Simulation summary

## AlTaO4 [I41md], (110) surface, 9.2 Å film
PBEsol results
CBM depth below vacuum: 4.99 eV

## (11-20)-oriented rhombohedral tetraaluminium tricarbide surface, 6.7 Å film
WC results
CBM depth below vacuum: 3.31 eV

## (110)-oriented rutile titanium(IV) oxide surface, 12.9 Å film
LDA results
CBM depth below vacuum: 5.62 eV
expt.: TiO2 (rutile, P42/mnm): electron affinity = 4 eV

## (10-10)-oriented wurtzite copper monochloride surface [P63mc], 16.6 Å film
r2SCAN results
CBM depth below vacuum: 4.12 eV

## ScCuS2 [P3m1], (11-20) surface, 5.6 Å film
HSEsol results
CBM depth below vacuum: 3.69 eV

## GeSb2SeTe3 [R3m], 2D form, 1 layer
r²SCAN+rVV10 results
remark: doubtful
CBM depth below vacuum: 5.17 eV

## β-InSe [P63/mmc], sheet, 3 layers
LDA results
CBM depth below vacuum: 4.85 eV
expt.: InSe (layered, R3m): electron affinity = 4.45 eV (few layers)

## (111)-oriented tin difluoride surface [Fm-3m], 6.7 Å film
HSE06@PBE results
CBM depth below vacuum: 1.49 eV

## Cr3CoS4Br4, 2D form
PBEsol results
CBM depth below vacuum: 5.73 eV

## (010)-oriented ordered Ge0.5Si0.5O2 surface [Cmmm], 6.1 Å film
PBE results
CBM depth below vacuum: 5.33 eV

## (110)-oriented magnesium monoxide surface, 6.0 Å film
PBEsol results
CBM depth below vacuum: 2.81 eV
expt.: MgO (rocksalt, Fm-3m): electron affinity = 0.85 eV (300 K)

## Ge2BiSbTe5 [Cm], (010) surface, 9.3 Å film
HSE06 results
remark: doubtful: the k-mesh, or the interpolation on it, may be too coarse
CBM depth below vacuum: 4.57 eV

## (11-20)-oriented NbSiC2 surface [R3m], 6.4 Å film
PBEsol results
CBM depth below vacuum: 4.11 eV

## AlSb [F-43m], (110) surface, 4.4 Å film
HSE06@PBE results
CBM depth below vacuum: 3.44 eV
expt.: electron affinity = 3.6 eV ((110) face, photoelectric threshold minus the band gap)

## (110)-oriented zincblende Si0.5Ge0.5 surface, 21.5 Å film, hydrogen-capped
PBEsol results
CBM depth below vacuum: 3.72 eV

## silicon(IV) oxide, (100)-oriented slab, about 13 Å thick
PBEsol+D3(BJ) results
CBM depth below vacuum: 4.04 eV

## (11-20)-oriented ordered Ga0.5In0.5As0.5Sb0.5 surface [R3m], 8.8 Å film
revPBE results
CBM depth below vacuum: 3.89 eV

## (100)-oriented orthorhombic copper germanium selenide surface, 4.0 Å film
PBE+D3(BJ) results
CBM depth below vacuum: 4.16 eV

## Ga2AlP3 [Imm2], (100) surface, 7.7 Å film
RPBE+D3 results
CBM depth below vacuum: 4.06 eV

## (100)-oriented InAl2Sb3 surface [I-4m2], 8.9 Å film
r²SCAN+D4 results
CBM depth below vacuum: 3.98 eV

## ordered Mo0.5W0.5Se2, Cr-on-W substitution (Cr_{W}) in a sheet, 25% Cr
rev-vdW-DF2 results
remark: doubtful
CBM depth below vacuum: 4.20 eV

## 3R-MoSSe [R3m], sheet, 3 layers
LDA results
remark: doubtful
CBM depth below vacuum: 5.63 eV

## (11-20)-oriented ordered CdS0.5Se0.5 surface [P3m1], 4.3 Å film
PBE+D3(BJ) results
CBM depth below vacuum: 3.79 eV

## GaAlN2 [P4/mmm], (110) surface, 12.4 Å film
PBEsol results
CBM depth below vacuum: 3.52 eV

## (11-20)-oriented AgAuCd2Sb2 surface [R3m], 4.7 Å film
PBE results
CBM depth below vacuum: 3.60 eV

## (10-10)-oriented trilithium bismuthide surface [P63/mmc], 8.3 Å film
HSE06 results
CBM depth below vacuum: 3.43 eV

## Si3H, sheet, with Cl for the outermost H
r2SCAN results
CBM depth below vacuum: 4.70 eV

## Sb2SeTe2 [R-3m], 2D form, 2 layers
LDA results
CBM depth below vacuum: 4.97 eV

## (110)-oriented cubic thallous iodide surface, 11.9 Å film
PBEsol results
CBM depth below vacuum: 3.87 eV
expt.: TlI (Cmcm): electron affinity = 3 eV (p-type)

## beta-plumbous oxide, 2D form, 2 layers
r2SCAN results
CBM depth below vacuum: 2.14 eV

## (11-20)-oriented CdSnSb2 surface [R3m], 4.6 Å film
PBEsol results
CBM depth below vacuum: 4.25 eV

## (100)-oriented monoclinic InGaO3 surface, 19.1 Å film
LDA results
CBM depth below vacuum: 5.33 eV